Ti3C2Sn MAX phase (P63/mmc) was studied in SCAN+rVV10, where its mean atomic volume equals 13.1 Å³ per atom.
Within r2SCAN, MgIn2SnAs4 (I-42m, No. 121) is found to have an effective mass of electrons of 0.05 m₀.
Sc6SnSi2Te3 (C2/m, No. 12) was studied in r2SCAN, where its mean atomic volume equals 24.1 Å³ per atom.
Ca2Cu2SbAs (P-6m2) was studied in r2SCAN (remark: without LO-TO splitting), where its ω_max(Γ) equals 238 cm^-1.
γ-InSe (R3m) was studied in GW (G₀W₀@r2SCAN), where its calculated minimum direct band gap equals 1.436 eV. In experiments on it, the smallest direct gap is 1.35 eV (rhombohedral).
LaYIn2Sc4Te4 (I4mm) was studied in r2SCAN+rVV10 (remark: doubtful: it includes the strain energy of another functional's geometry), where its ΔEf equals -0.76 eV/atom.
MgZn3S3Te (P3m1) was studied in PBEsol, where its bulk modulus equals 62 GPa.
Within HSE06, Al2CO (P-4m2, No. 115) (+3% biaxial strain parallel to (001)) is found to have a calculated band gap of 2.44 eV.
Within HISS, A15 Nb3Au (+1% biaxial strain parallel to (110)) is found to have a mean density of states in a window of roughly ±0.2 eV centred on EF of 1.105 states/eV per atom, an E(ε) − E(0) of 2.747 meV/atom and a mean in-plane stress σ∥ (positive = tensile) of 2.967 GPa.
NaRhSSe (R3m, No. 160) was studied in PBEsol, where its stiffness matrix element C13 equals 40.17 GPa, its stiffness matrix element C33 equals 78.92 GPa, its stiffness matrix element C44 equals 14.79 GPa, its νH equals 0.326, its polycrystalline P-wave velocity equals 4.355 km s⁻¹ and its vt (polycrystal) equals 2.212 km s⁻¹.
Within rVV10, CaCo2Si2 (I4/mmm) is found to have a mean atomic volume of 15.2 Å³ per atom.
Hg4STe3 (Pmm2, No. 25) was studied in r2SCAN (remark: without LO-TO splitting), where its ω_max(Γ) equals 225 cm^-1.
Within PBEsol, Cu3AgCl4 (I-42m, No. 121) (-0.8% biaxial strain parallel to (001)) is found to have a softest optical mode frequency at q = 0 (negative if unstable) of 15.77 cm^-1.
Within HISS, GaB2P2Sb (P3m1, No. 156) is found to have an effective mass of electrons of 0.30 m₀.
CdHgO2 (P63/mmc, No. 194) was studied in MS2, where its mean atomic volume equals 16.6 Å³ per atom. As measured, CdHgO2 (C2/m) has a volume of 15.04 Å³/atom (diffraction).
Within mBJ, HgZnSe2 (Pmn21) is found to have a calculated band gap of 1.07 eV.